## triclinic C₁₈H₁₀F₃NO₆S₄ [P1̄], at 3 GPa
HSE06+D3(BJ) results
remark: doubtful: the cell isn't fully relaxed; without LO-TO splitting
maximum zone-center phonon frequency (no LO-TO splitting): 3273 1/cm

## tetragonal Sr₂Pt₄AgP₃ [P4̄m2]
PET-MAD-S 1.6 (machine-learned potential) results
single-crystal elastic constant C11: 125.1 GPa
single-crystal elastic constant C12: 97.27 GPa
single-crystal elastic constant C13: 104.1 GPa
single-crystal elastic constant C33: 151.4 GPa
single-crystal elastic constant C44: -36.27 GPa

## C7H4BrNO [P21]
rVV10 results
volume: 11.4 Å3/atom
measured: volume = 11.71 Å³/atom (100 K, diffraction)

## hexagonal Hf₃Zr₃FeSb₂ [P6̄2m]
HSE06 results
calculated band gap: 0.00 eV

## monoclinic BaHfAsPO₈ [Cm], under biaxial strain of +2.4% in the (100) plane, other dimensions fixed
HSE06 results
CBM effective mass: 0.64 m_e

## rhombohedral In₃Al₂P₂Sb₃ [R3m], -1.2% axial strain in the [11̄00] direction
r²SCAN results
strain energy E_s: 1.042 meV/atom
uniaxial normal stress (compression negative): -0.954 GPa

## trigonal PbSn₂S₃ [P3̄m1]
mBEEF results
volume: 25.4 Å3/atom

## anti-NiAs-type NbN, +3% axial strain in the [112̄0] direction
optB88-vdW results
density of states N(E) averaged over approximately E_F ± 0.2 eV: 0.222 states/eV per atom
average Fermi velocity: 4.417 10⁵ m/s
strain energy E_s: 13.91 meV/atom
uniaxial normal stress (compression negative): 13.33 GPa

## wurtzite CdS [P63mc], -2% biaxial strain in the (10-10) plane
Stillinger-Weber (force field) results
volume: 24.1 Å3/atom
measured: unstrained CdS (P63mc): volume = 25.12 Å³/atom (diffraction)

## orthorhombic Cs₂Cu₂ZrTe₄ [C222], -1.5% (001) biaxial strain
HSE06 results
calculated lowest direct band-gap energy E_dir: 2.409 eV
strain energy E_s: 2.701 meV/atom
mean in-plane stress σ_∥ (positive = tensile): -0.719 GPa

## tetragonal Rb₃MnO₄ [I4̄2m]
PBEsol results
E_form: -1.64 eV atom⁻¹

## rhombohedral Ti₂Mo₅ [R3̄m]
LAK results
density of states N(E) averaged over approximately E_F ± 0.2 eV: 0.751 states/eV per atom

## monoclinic IrPtCo₆Si₄ [Pm]
PBEsol results
calculated band gap: 0.00 eV

## orthorhombic LuNiO₃ [Pnma]
PBEsol+DMFT results
calculated band gap: 0.00 eV

## tetragonal Ir₃Co [I4/mmm], -2% axial strain in the [001] direction
OFR2 results
net magnetization: 0.44 μB per atom

## tetragonal Ca₃Cr₂O₇ [I4/mmm]
r2SCAN+rVV10 results
remark: not the ground state; doubtful: it includes the strain energy of another functional's geometry
E_form: -2.81 eV atom⁻¹

## triclinic C₁₆H₁₀ZnN₄O₂ [P1̄], at 1 GPa
rVV10 results
volume: 9.4 Å3/atom

## trigonal ReSn₂S₂Se₄ [P3m1]
rev-vdW-DF2 results
volume: 23.1 Å3/atom

## orthorhombic NaH₆PO₆ [P2₁2₁2₁]
N12 results
average high-frequency dielectric constant: 2.150
direction-averaged n(0): 1.466
measured: refractive index = 1.4629 (orthorhombic, single listed value)

## trigonal ZrP₂O₆Cl₂ [P3̄m1]
r2SCAN+D3(BJ) results
calculated band gap: 4.61 eV

## rhombohedral RuCo₂CuAl₄ [R3̄m]
LDA results
density of states N(E) averaged over approximately E_F ± 0.2 eV: 0.675 states/eV per atom

## rhombohedral Al₂B₃P₄As [R3m], -3% (0001) biaxial strain
r2SCAN0 results
calculated lowest direct band-gap energy E_dir: 2.859 eV

## monoclinic Cd₅SSeTe₃ [Cm], +4.5% (001) biaxial strain
PET-OMat-S (machine-learned potential) results
strain energy E_s: 16.23 meV/atom
mean in-plane stress σ_∥ (positive = tensile): 1.756 GPa

## trigonal CoAu₃C₆N₆ [P3̄1m]
PBEsol results
remark: doubtful: two programs disagree under PBEsol
direction-averaged hole mass m_h (harmonic mean): 0.678 m_e